Calculations on GaZnRh₄Li₂ (P4/mmm) with r2SCAN meta-GGA yield an average volume per atom of 12.8 Å3/atom. With r2SCAN meta-GGA, we obtain for Fe₃Ca₂O₃S₂ (P4/mmm) an average volume per atom of 13.7 Å3/atom. Calculations on O (Fmmm) with r2SCAN+D4 yield an average volume per atom of 14.7 Å3/atom. With r2SCAN meta-GGA, we obtain for RuSiS (Pmn2₁) an average volume per atom of 15.2 Å3/atom. Calculations on K2NaInH6 (Fm-3m) with r2SCANh yield an average volume per atom of 14.7 Å3/atom. With r2SCAN+rVV10, we obtain for Zr2AsTe2 (R-3m) an average volume per atom of 26.2 Å3/atom. With DFT (PBE), we obtain for NdTeI (Pmmn) an average volume per atom of 47.4 Å3/atom. Calculations on Fe3PdC (Pm-3m) with r2SCAN meta-GGA yield an average volume per atom of 11.6 Å3/atom. As measured, KCu3S2 (C2/m) has a volume of 18.23 Å³/atom (diffraction). With DFT (PBE), we obtain for KCu3S2 (P-3m1) an average volume per atom of 24.7 Å3/atom. With DFT (PBE), we obtain for LiZrTiSi2 (P42/mnm) an average volume per atom of 16.4 Å3/atom. Calculations on Cr₂CsCl₆ (Cm) with r2SCAN+U yield an average volume per atom of 31.2 Å3/atom. Calculations on TaW2C3 (P63/mmc) with r2SCAN meta-GGA yield an average volume per atom of 10.7 Å3/atom. Calculations on CsLi₃N₁₂ (C2/m) with r2SCAN meta-GGA yield an average volume per atom of 15.0 Å3/atom. With r2SCAN meta-GGA, we obtain for vacancy-ordered double perovskite PdK₂Br₆ an average volume per atom of 30.6 Å3/atom. Calculations on PdPtZn (Pnma) with DFT (PBE) yield an average volume per atom of 14.8 Å3/atom. With DFT (PBE), we obtain for AlAgSc₂ (Fm3̄m) an average volume per atom of 20.2 Å3/atom.